{"formula": "LiZnPO4", "sg": "I-4", "xc": "hybrid DFT (HSE06)", "computed bandgap energy [eV]": 6.18}
{"formula": "Cd5HgSe4Te2", "sg": "P3m1", "case": "+4.5% uniaxial strain along [11-20]", "xc": "DFT-LDA", "volume [Å^3/atom]": 29.5}
{"formula": "In₄Al₂PSb₅", "sg": "P3m1", "case": "under biaxial strain of +3% in the (0001) plane", "xc": "GAM", "remark": "without LO-TO splitting", "highest phonon wavenumber at q = 0 (without LO–TO splitting) [1/cm]": 305}
{"formula": "MgCdHgZnS4", "sg": "Pm", "xc": "evGW@r²SCAN", "computed bandgap energy [eV]": 2.77}
{"formula": "Li₂TaNbO₆", "sg": "Amm2", "xc": "vdW-DF2", "remark": "doubtful", "average electron effective mass [m_e]": 3.07}
{"formula": "β-zinc molybdenum oxide", "case": "uniaxial [001] strain of +1.5%", "xc": "hybrid DFT (HSE06)", "computed bandgap energy [eV]": 3.75, "measured": "unstrained ZnMoO4 (wolframite, P2/c): band gap = 3.22 eV"}
{"formula": "CdZn5S4Se2", "sg": "P3m1", "xc": "PET-MAD-S 1.6 (machine-learned potential)", "lowest ω_opt(Γ) (< 0 if imaginary) [1/cm]": 31.29}
{"formula": "ordered Si₀.₅Sn₀.₅", "sg": "R3̄m", "xc": "DFT (r2SCAN)", "D(E) averaged from about 0.2 eV below to about 0.2 eV above E_F [states/eV per atom]": 0.185, "mean magnitude of the group velocity on the Fermi surface [10⁵ m/s]": 4.514}
{"formula": "KNaTa₂O₆", "sg": "Fm3̄m", "case": "(001) in-plane biaxial strain of -4.5%, no out-of-plane cell relaxation", "xc": "hybrid DFT (HSE06)", "computed minimum direct band gap [eV]": 3.817, "E_strained − E_unstrained [meV/atom]": 105.7, "mean in-plane stress (negative in compression) [GPa]": -33.65}
{"formula": "MgS2", "sg": "Pa-3", "case": "+2% biaxial strain in the (001) plane", "xc": "DFT (PBEsol)", "lowest ω_opt(Γ) (< 0 if imaginary) [1/cm]": 111.9, "mean phonon thermal conductivity κ_ph at a temperature of 300 K [W/(m K)]": 8.438, "average lattice thermal conductivity of the isotopically pure crystal at 300 K [W/(m K)]": 8.595}
{"formula": "CsTl₂NbSe₄", "sg": "I4̄2m", "xc": "DFT (r2SCAN)", "remark": "without LO-TO splitting", "highest phonon wavenumber at q = 0 (without LO–TO splitting) [1/cm]": 314}
{"formula": "CuNiSn₄", "sg": "P4/mmm", "xc": "hybrid DFT (HSE06)", "volume [Å^3/atom]": 21.2}
{"formula": "CaAgAs", "sg": "I4/mmm", "xc": "DFT (PBEsol)", "volume [Å^3/atom]": 21.3, "measured": "CaAgAs (P-62m): volume = 21.32 Å³/atom (diffraction)"}
{"formula": "CsBeBr3", "sg": "C2/m", "xc": "PET-OMat-S (machine-learned potential)", "compression modulus [GPa]": 7}
{"formula": "HgCd₂Sn₂Te₅", "sg": "Imm2", "case": "in the HgPb₂Sn₂Te₅ lattice", "xc": "hybrid DFT (HSE06)", "computed bandgap energy [eV]": 0.00}
{"formula": "ScIn2N3", "sg": "P-3m1", "case": "-1.5% biaxial strain in the (0001) plane, other dimensions held", "xc": "DFT-LDA", "computed bandgap energy [eV]": 1.22}
{"formula": "In₃Al₄SbAs₆", "sg": "Cm", "xc": "DFT (PBEsol)", "ΔH_f [eV/atom]": -0.28}
{"formula": "MgZnTe2", "sg": "P-31m", "xc": "WC", "D(E) averaged from about 0.4 eV below to about 0.4 eV above E_F [states/eV per atom]": 0.277}
{"formula": "SrZn₃Ga", "sg": "I4mm", "xc": "PET-OMat-S (machine-learned potential)", "volume [Å^3/atom]": 20.9}
{"formula": "Cu2ZnGeS3Te", "sg": "Cm", "xc": "DFT (PBEsol)", "remark": "without LO-TO splitting", "highest phonon wavenumber at q = 0 (without LO–TO splitting) [1/cm]": 348}
{"formula": "beryllium telluride (BeTe)", "sg": "P4₂/mnm", "case": "external pressure of 1 GPa", "xc": "DFT (r2SCAN)", "ΔV/V_0 [%]": -1.762}
{"formula": "LiScSn₂O₆", "sg": "R3", "case": "uniaxial [0001] strain of +1.2%", "xc": "hybrid DFT (HSE06)", "a [Å]": 5.277, "cell parameter along the c axis [Å]": 14.29, "D_calc [g/cm³]": 5.568, "mean NN distance [Å]": 2.038, "shortest center-to-vertex distance in the Li coordination polyhedron [Å]": 2.051, "maximum distance from Li to its first-shell neighbors [Å]": 2.051}
{"formula": "SrPbBr2Cl2", "sg": "P-4m2", "xc": "PET-OMAD-S (machine-learned potential)", "largest normal-mode wavenumber at the simulation cell's Brillouin-zone center [1/cm]": 159.9}
{"formula": "LaScGa₄", "sg": "P6/mmm", "xc": "HSE12+SOC", "D(E) averaged from about 0.2 eV below to about 0.2 eV above E_F [states/eV per atom]": 0.423}